InAl3P2As2 [Cmm2, #35], lattice parameters set to GaAl3P2As2 values / PBEsol / computed direct gap Eg,dir: 1.219 eV
8H-silicon carbide, +5.4% shear deformation between [11-20] and [1-100] / CAM-B3LYP / computed direct gap Eg,dir: 6.968 eV / median optical excitation energy: 12.04 eV; vs measured: unstrained SiC (cubic, F-43m): smallest direct gap 6.0 eV (300 K)
C10H6Te2 [P-1, #2] / HSE06+D3 / computed direct gap Eg,dir: 2.908 eV / orientationally averaged effective hole mass (harmonic average): 2.233 m_e
LiH2I [P2_1/m, #11], biaxially strained by +1.5% in the (001) plane, cell otherwise fixed / revPBE0 / computed direct gap Eg,dir: 6.733 eV
BrI [Cmcm, #63], relaxed from Cmc2_1 / r2SCAN+D3(BJ) / computed direct gap Eg,dir: 1.586 eV
CdMg5Se6 [P3m1, #156] / HSEsol / computed direct gap Eg,dir: 2.643 eV
2H β-gallium selenide, uniaxially strained by -2% along [11-20] / HSE06+D3 / computed direct gap Eg,dir: 2.141 eV / E_strain: 3.201 meV/atom / uniaxial tensile stress (negative in compression): -1.958 GPa; vs measured: unstrained GaSe (P63/mmc): smallest direct gap 1.97 eV (powder, diffuse reflectance)
C3H5NTe2 [P-1, #2] / HSE06+D3 / computed direct gap Eg,dir: 2.877 eV
Ge2H12B2N2 [P21/c] / GW (G0W0@PBEsol) / computed direct gap Eg,dir: 6.168 eV
Li2MgSiS4 [I-4], +2% biaxial strain in the (001) plane / GLLB-SC / computed direct gap Eg,dir: 6.173 eV
beta-CuCNS [R3m, #160], uniaxially strained by +1.6% along [11-20] / HSE06 / computed direct gap Eg,dir: 3.639 eV / orientationally averaged effective hole mass (harmonic average): 0.700 m_e / E_strain: 0.326 meV/atom / uniaxial tensile stress (negative in compression): 0.312 GPa; vs measured: CuCNS (rhombohedral beta-CuCNS, R3m): smallest direct gap 3.84 eV (film, UV-vis absorption)
RbLi2BrCl2 [Immm, #71] / r2SCAN+rVV10 / computed direct gap Eg,dir: 5.654 eV
hexagonal GST-147 / SCAN0 / computed direct gap Eg,dir: 1.105 eV
Hg3Zn5S6Se2 [P3m1] / HSE06 / computed direct gap Eg,dir: 0.730 eV
MgBeCd2Te4 [P3m1, #156] / HSE06 / computed direct gap Eg,dir: 2.071 eV / orientationally averaged effective hole mass (harmonic average): 0.362 m_e
C10H8Br2F2N2Pd [P-1, #2] / HSEsol / computed direct gap Eg,dir: 3.765 eV